{"compound": "thallium iron tin telluride (Tl2FeSnTe4)", "space_group": "I-42m", "method": "SOGGA", "highest spin moment of any atom [μ_B]": 3.218}
{"compound": "platinum boride (Pt4B)", "space_group": "R-3m", "method": "WC", "N(E) within ~0.2 eV of EF [states/eV per atom]": 0.662}
{"compound": "lanthanum orthoferrite", "space_group": "Imma", "system": "-0.8% (001) biaxial strain", "method": "DFT-PBEsol", "magnetic moment [μB per atom]": 0.56, "experimental value": "unstrained LaFeO3 (orthorhombic perovskite, Pnma): saturation moment per atom 0.0088 μB (single crystal, in a saturating field, weak ferromagnetic moment of canted antiferromagnet, bulk)"}
{"compound": "thorium zirconium titanium oxide (ThZrTiO6)", "space_group": "Cm", "system": "uniaxially strained by +0.8% along [100]", "method": "DFT-HSE06", "calculated min. direct gap [eV]": 5.127, "strain energy per atom [meV/atom]": 0.465, "σ (uniaxial, tension positive) [GPa]": 1.368}
{"compound": "magnesium manganese tungsten oxide (Mg2MnWO6)", "space_group": "P21/c", "system": "magnetic moments reversed on every other (001) plane", "method": "DFT-r2SCAN", "ρ [g/cm³]": 6.011, "average nearest-neighbour interatomic distance [angstrom]": 1.958}
{"compound": "Cd2FeO3Cl", "space_group": "P4/nmm", "method": "rev-vdW-DF2", "formation energy from the elements [eV atom⁻¹]": -1.09}
{"compound": "intermetallic CoIn2", "space_group": "Fddd", "system": "5 GPa", "method": "r2SCAN+rVV10", "cell volume per atom [Å³/atom]": 17.0, "experimental value": "CoIn2 (Fddd) at ambient pressure: volume 18.46 Å³/atom (diffraction)"}
{"compound": "hexagonal tantalum disilicide", "system": "uniaxially strained by -1% along [11-20]", "method": "AM05", "cell volume per atom [Å³/atom]": 14.1, "experimental value": "unstrained TaSi2 (P6422): volume 14.47 Å³/atom (diffraction)"}